Simulation summary

With rev-vdW-DF2, we obtain for Sn substituting for Sb (site 1 of 2) in PtGeSb2Te5 (P3m1) (12.5% Sn) a density of states within about 0.4 eV of the Fermi energy of 0.504 states/eV per atom.
With r²SCAN+rVV10, we obtain for a Mn_Fe center in rhombohedral AlFeO3 (R32, #155) (1 out of 8) a net spin magnetic moment per cell of 1 Bohr magnetons and a maximum spin magnetic moment on a single atom of 3.781 Bohr magnetons.
With PBEsol, we obtain for a neutral Va_N center (next to 1 Al and 3 Ga) in trigonal AlGaNAs (P3m1, #156) (supercell size: 32 atoms) a density of states within about 0.4 eV of the Fermi energy of 0.143 states/eV per atom.
With r²SCAN+rVV10, we obtain for a Ge_C center in rock-salt HfC (1 out of 16) (remark: doubtful: it includes the strain energy of another functional's geometry) an energy of substitution of 3.60 eV.
Calculations on Sb substituting for Sn in Si2GeSn (P3m1) (1 in 9) with PBEsol yield a unit-cell edge length a of 4.071 Å, a c of 6.720 Å, an average nearest-neighbor distance at the 4-coordinate dopant site of 2.603 Å and a relative change in volume per atom of 0.209 %.
Calculations on a trigonal CSi3(11-20) slab (P3m1, #156) (film thickness 5.1 Å) with LDA yield a density of states within about 0.2 eV of the Fermi energy of 0.508 states/eV per atom.
Calculations on the (100) surface of InCu3O2 (P2) (13.7 Å film) with PBE+U (remark: doubtful) yield a work function φ of 3.80 eV.
Calculations on monoclinic Ga4Al2P2As3Sb (Cm, #8) with SCAN yield a directional harmonic mean hole mass ⟨1/m_h*⟩⁻¹ of 0.213 mₑ.
With r2SCAN, we obtain for orthorhombic Al3Ti (Cmmm, #65) a unit-cell edge length a of 5.466 Å, a unit-cell parameter b of 8.263 Å and a c of 2.823 Å.
With PBE, we obtain for the (100) surface plane of rammelsbergite (NiAs2) (Pnnm, #58) (film thickness 7.0 Å) a work function φ of 4.62 eV.
Calculations on Sb substituting for S (4-fold site) in Ag5PS4Cl2 (Amm2) (1 in 12) with PBEsol yield a unit-cell edge length a of 7.404 Å, a unit-cell parameter b of 10.72 Å, a c of 6.375 Å, a mean distance between the dopant and the closest atom of 2.474 Å and a relative change in volume per atom of 2.740 %.
With HSEsol, we obtain for orthorhombic Al3In2As5 (Imm2, #44) a theoretical E_g of 1.48 eV.
With LDA, we obtain for tetragonal NiBNBi (P4/nmm, #129) a density of states within about 0.2 eV of the Fermi energy of 0.278 states/eV per atom.
In experiments on undoped CrSiTe3 (layered rhombohedral R-3), the band gap is 0.4 eV (single crystal, 300 K, UV-visible absorption). Calculations on a neutral Cr_i center in rhombohedral CrSiTe3 (R-3, #148) (supercell size: 30 atoms) with HSE06 yield a theoretical largest E_g near the Fermi energy of 0.290 eV, a theoretical energy gap between occupied and unoccupied states of 0.000 eV, a net spin magnetic moment per cell of 24 Bohr magnetons and a maximum spin magnetic moment on a single atom of 4.091 Bohr magnetons.
With LAK, we obtain for a Se_S center in cubic ZrOS (1 out of 8) (remark: doubtful: it includes the strain energy of another functional's geometry) an energy of substitution of 0.79 eV.
With PBE, we obtain for SrCaTiSnO6 (Pmmm) a cell volume per atom of 12.8 Å³ per atom.
With PBEsol, we obtain for a neutral Va_Ge center (site 2 of 6) in trigonal Ge3Si (P3m1, #156) (supercell size: 32 atoms) a mean outward displacement of first-shell atoms from the defect site of -0.315 Å and a largest host-atom relaxation distance of 0.340 Å.
Calculations on a neutral Va_O center (site 4 of 4) in a sheet of W4S3O5 (supercell size: 36 atoms) with LDA (remark: doubtful) yield an electron affinity χ of 4.54 eV.
With PBEsol, we obtain for a Zn_Ag center (site 2 of 3) in dyscrasite (Ag3Sb) (Pmm2, #25) (-0.5% equibiaxial strain parallel to (001), Zn doping level 8.33%) a density of states within about 0.4 eV of the Fermi energy of 0.294 states/eV per atom.
Calculations on TiS2 (P-3m1) with PBE+D3(BJ) yield an avg. Fermi velocity v_F of 3.313 10⁵ m/s.
Calculations on cubic Mg3As2 (Pn-3m, #224) with PBEsol yield a CBM effective mass of 0.08 mₑ.
Calculations on a freestanding sheet of monoclinic Sb4Se3Te3 (Cm, #8) (3L) with PBE+D3(BJ) yield a cleavage energy E_cl of 0.43 J m⁻².
Calculations on a (111) film of Fe3Ga (about 8 Å thick, with Ni for the outermost Fe) with r²SCAN+rVV10 yield a density of states within about 0.2 eV of the Fermi energy of 0.487 states/eV per atom, a spin polarisation of the electronic states near the Fermi level of -26.24 % and a maximum spin magnetic moment on a single atom of 2.808 Bohr magnetons.
In the lab, Fe (Fm-3m) shows a volume of 11.58 Å³/atom (diffraction). Calculations on cubic Fe (Fm-3m, #225) with PBEsol (remark: doubtful) yield a cell volume per atom of 9.9 Å³ per atom.
As measured, Ru (P63/mmc) has a = 2.704, c = 4.279 Å (293 K, graphical extrapolation from 303 K, X-ray diffraction) and a density of 12.2 g/cm³ (hexagonal close packed). Calculations on hexagonal close-packed Ru with PBEsol yield a unit-cell edge length a of 2.688 Å, a c of 4.249 Å, a crystal density of 12.62 g/cm^3, an average nearest-neighbor distance ⟨d_NN⟩ of 2.631 Å and a min. internuclear distance of 2.631 Å.
With SevenNet-0 (machine-learned potential), we obtain for trigonal SnSi3 (P3m1, #156) a cell volume per atom of 23.6 Å³ per atom.
Calculations on a rhombohedral AlLaH6(11-20) slab (R-3m, #166) (film thickness 12.9 Å) with HSE06@PBE yield a theoretical smallest valence-to-conduction band gap at the same k-point of 3.837 eV.
Calculations on a trigonal Zn2SSe(11-20) slab (P3m1, #156) (film thickness 5.8 Å) with PBEsol yield a γ_surf of 0.43 J m⁻².
Calculations on an α′-InAg3(111) slab (film thickness 4.9 Å) with PBE+D3(BJ) (remark: doubtful) yield a density of states within about 0.2 eV of the Fermi energy of 0.323 states/eV per atom.
Calculations on orthorhombic FeB4 with PBEsol yield a density of states within about 0.2 eV of the Fermi energy of 0.368 states/eV per atom.
With PBEsol, we obtain for the (100) surface of WMo (Cmmm) (9.4 Å film) an average nearest-neighbor distance ⟨d_NN⟩ of 2.641 Å, a height difference between the highest and lowest nuclei in the film of 7.586 Å and a min. internuclear distance of 2.607 Å.
With WC, we obtain for orthorhombic GaB3Sb2P2 (Cmm2, #35) (remark: doubtful: the k-mesh, or the interpolation on it, may be too coarse) a θ_D from the mean sound velocity of 485.4 K.